Calculated properties

Mg3As2I12 (P-3) by r2SCAN with independent particles and HSE06's gap, where absorption reaches 1 per μm (remark: by direct transitions alone, 0.09 eV above the indirect gap) -> photon energy at which absorption reaches 1 per μm 3.32 eV
LiPo4Te3 (P3_121), wavelength: 633, thickness: 10 by r2SCAN -> contrast of the reflectance between polarisations at 633 nm 0 points
ReMn2 (P63/mmc) by r2SCAN -> density 13.12 g/cm³, cohesive energy 4.62 eV/atom, states at Fermi level 0.849 per eV per atom
Ti-W compound Ti3W (P6_3/mmc) by r2SCAN -> net magnetic moment 0.00 μB per atom
FeRuSi4 (iron ruthenium silicide) (Cmce) by DD-r2SCANH with spin-orbit coupling -> excess of the least direct gap over the band gap by DD-r2SCANH 0.22 eV
NaDy2TaO6 (sodium dysprosium tantalum oxide) (R3) by r2SCAN+rVV10 -> bulk modulus 142 GPa
CsSnSb (cesium tin antimonide) (Pnma) by r2SCAN -> shear modulus 5 GPa, Young's modulus 12 GPa
WSeS (P-3m1) by HSE06 -> calculated least direct gap 1.23 eV [experimental value: WSeS (alloy, P63/mmc): optical gap 1.77 eV (1 layer, micro-photoluminescence peak)]
CsZr2Ti3NbO13 (P-1) by r2SCANh -> formation energy -3.27 eV per atom
Li2O2 (lithium oxide) (R3m) by r2SCAN -> formation energy -1.46 eV per atom [experimental value: Li2O2 (P63/mmc): formation enthalpy -151.2 kcal/mol (298 K)]
PtBi2 (P31m) by r2SCAN -> phonon-limited resistivity at 300 K along the best direction 40.96 μΩ cm, ratio of the highest to the lowest resistivity by direction 1.68, phonon-limited resistivity at 77 K by Ziman's formula in r2SCAN 12.92 μΩ cm, rise of the phonon-limited resistivity with temperature at 300 K in r2SCAN 0.339 % per K, Drude lifetime of the electrons at 300 K in r2SCAN 8.4 fs, plasma energy in r2SCAN 3.21 eV
Zr8Re (R-3), no spin by r2SCAN -> volume 22.2 Å³ per atom